Simulation summary

PBEsol gives the (100) surface of Mn2CoNi (space group I-4m2) (5.2 Å film) (remark: doubtful) a work function of 4.7 eV.
HSE06 predicts that a K_Ba center in tetragonal Ba₂IrO₄ (space group I4/mmm, No. 139) (site fraction 1/10) has a substitution energy of 3.3 eV.
HSE12 gives the (100) surface of PbCd4Te5 (space group Imm2) (4.6 Å film) a computed band gap of 2.9 eV.
PBEsol+DMFT predicts that orthorhombic SrPbCuO₂F₂ (space group Cmcm, No. 63) has a computed band gap of 0.4 eV.
r2SCAN gives tetragonal MgTaPt₂ (110) (space group P4/mmm, No. 123) (6.1 Å thick film) a mean distance to the nearest neighbour of 2.750 Å, a distance between the film's outermost nuclei of 4.665 Å and a shortest distance between two atoms of 2.702 Å.
rVV10 predicts that Se substituting for Te in SnTe (space group Pnma) (12.5% Se) has a density of states within about 0.4 eV of the Fermi level of 0.073 states/eV per atom.
r2SCAN predicts that a Hf_Ca center in orthorhombic SrCaAg₃ (space group Cmcm, No. 63) (site fraction 1/6) has a lattice constant a of 3.946 Å, a lattice constant b of 28.06 Å, a lattice constant c of 4.675 Å, a mean distance from the doped site to its 7 nearest neighbours of 2.966 Å and a change in volume per atom of -3.278 %.
SCAN+rVV10 gives monoclinic Ta₅Ru (100) (space group C2/m, No. 12) (9.7 Å thick film) (remark: doubtful: it includes the strain energy of another functional's geometry) a surface energy of 3.5 J/m2.
In experiments on Sr2FeReO6 (I4/m), the saturation moment per atom is 0.27 μB (double perovskite, 4.2 K). r2SCAN gives Sr2FeReO6 (space group I4/m) (remark: doubtful) a net magnetic moment of 0.3 μB/atom.
HSE06 gives a Ni_Sn⁰ center in hexagonal Y₆NiSn₂ (space group P6̄2m, No. 189) (calculated in a cell of 27 atoms) a density of states within about 0.4 eV of the Fermi level of 0.546 states/eV per atom, a spin polarisation near the Fermi level of 25.40 % and a largest spin moment on one atom of 0.660 μB.
HISS gives tetragonal MgCu₂SnTe₄ (space group P4̄2m, No. 111) (remark: doubtful: the average over energy may be far from the value at the Fermi level itself, and can even change the other way) a density of states within about 0.4 eV of the Fermi level of 0.061 states/eV per atom.
PBEsol+DMFT predicts that rhombohedral Ti₃VCN₃ (space group R3m, No. 160) has a largest lasting moment of a d shell in the paramagnet of 0.302 μB, a largest instantaneous moment of a d shell of 1.821 μB and a mass enhancement of the quasiparticles of 1.264.
r2SCAN+rVV10 gives the (010) surface of ZrGeO4 (space group P21/c) (4.7 Å film) an ionization energy of 7.8 eV.
Measurements on MnPtSn (F-43m) find an ordered moment of 3.52 μB (cubic half-Heusler, for Mn, 2 K, powder neutron diffraction). r2SCAN+rVV10 predicts that half-Heusler MnPtSn (space group F-43m) has a density of states within about 0.4 eV of the Fermi level of 0.521 states/eV per atom, a spin polarisation near the Fermi level of -18.33 % and a largest spin moment on one atom of 4.162 μB.
r2SCAN+SOC gives the (110) surface of HfTiAuCu (space group P4mm) (6.9 Å film) a density of states within about 0.2 eV of the Fermi level of 0.728 states/eV per atom.
r2SCAN gives trigonal Cs₂SnCl₆ (101̄0) (space group P3̄m1, No. 164) (6.2 Å thick film) an ionization energy of 6.5 eV.
DSH predicts that Co substituting for Fe in LiFeAl2O6 (space group C2/m) (1 in 5) (remark: not the ground state) has a net spin moment of the cell of 14 μB and a largest spin moment on one atom of 3.680 μB.
HSE12s gives a Ta_W center (5-fold site) in α-La₂W₂O₉ (site fraction 1/4) a computed gap between filled and empty levels of 2.768 eV, a net spin moment of the cell of 1 μB and a largest spin moment on one atom of 0.668 μB.
r2SCAN gives a Nᵢ⁰ center in rhombohedral Hf₆TiN₇ (space group R3̄, No. 148) (calculated in a cell of 28 atoms) a density of states within about 0.4 eV of the Fermi level of 0.277 states/eV per atom.
r2SCAN gives rhombohedral WMoSi₃C₅ (space group R3m, No. 160) (remark: doubtful: the average over energy may be far from the value at the Fermi level itself, and can even change the other way) a density of states within about 0.4 eV of the Fermi level of 0.348 states/eV per atom.
LDA gives a Sn_C center in tetragonal Ge₆Si₃C (space group I4̄m2, No. 119) (site fraction 1/5) (remark: doubtful: it includes the strain energy of another functional's geometry) a substitution energy of -3.2 eV.
N12 predicts that a Fe_Ni center in hexagonal CaNi₂Zn₃ (space group P6/mmm, No. 191) (site fraction 1/12) (remark: doubtful: it includes the strain energy of another functional's geometry) has a substitution energy of 1.1 eV.
r2SCAN+D3(BJ) predicts that monoclinic SnGeSSe₃ (space group P2₁/m, No. 11) has a computed widest gap near the Fermi level of 0.432 eV and a computed gap between filled and empty levels of 0.432 eV.
PBEsol+DMFT predicts that tetragonal YRhPO (100) (space group P4/nmm, No. 129) (5.9 Å thick film) has a computed band gap of 0.0 eV.